Computed values

Within SOGGA, Sr2PdPtSb2 in Pc is found to have a ΔE_f of -0.88 eV atom⁻¹.
Within PBEsol+DMFT, LaRh3Al2 in P6/mmm is found to have a calculated electronic band gap of 0.00 eV.
BaSr3Cd4In4 in Pm was studied in PET-OMat-S (machine-learned potential), where its compression modulus equals 31 GPa.
Within DFT-r2SCAN, TlCoCl₃ in P6₃/mmc, no. 194 (-2.4% biaxial strain in (101̄0), no Poisson relaxation) (remark: doubtful: the cells may be in different spin or electronic states, so their differences needn't come from the stated change; without LO-TO splitting) is found to have a highest-frequency Γ mode without LO–TO splitting of 301 cm⁻¹.
Within r2SCAN+rVV10+SOC, WMo2Se2Te4 in P3m1 (-2% biaxial strain in the (0001) plane) is found to have a calculated minimum direct band gap of 0.748 eV.
Within r2SCAN+D3(BJ), AgAlS₂ in P3m1, no. 156 is found to have a calculated minimum direct band gap of 2.447 eV. In experiments on AgAlS2 (I-42d), the band gap is 3.13 eV (single crystal, room-temperature gap).
Within EV93, CaTiN2 in Pmmn is found to have a calculated minimum direct band gap of 0.931 eV.
SrBe2P2 in I4/mmm was studied in DFT-PBEsol (remark: without LO-TO splitting), where its highest-frequency Γ mode without LO–TO splitting equals 579 cm⁻¹.
Within DFT-HSE06, TaNbMoAu in F4̄3m, no. 216 is found to have a DOS near E_F (about ±0.2 eV) of 0.639 states/eV per atom and a ⟨v_F⟩ of 4.318 10⁵ m/s.
Within DFT-r2SCAN, SrTiO₃ in Pnma, no. 62 (same cell size and shape as CaTiO₃) (remark: doubtful: two programs disagree under PBEsol) is found to have a total (electronic + ionic) dielectric constant of 106.2. Experimentally, unstrained SrTiO3 (Pm-3m) has a static permittivity of 310 (300 K, at 10-1000 GHz).
CuGa2AsS2 in I-4m2 was studied in N12 (remark: without LO-TO splitting), where its highest-frequency Γ mode without LO–TO splitting equals 349 cm⁻¹.
Within evGW0@r2SCAN, AuAlSe₂ in I4̄2d, no. 122 is found to have a calculated electronic band gap of 1.20 eV.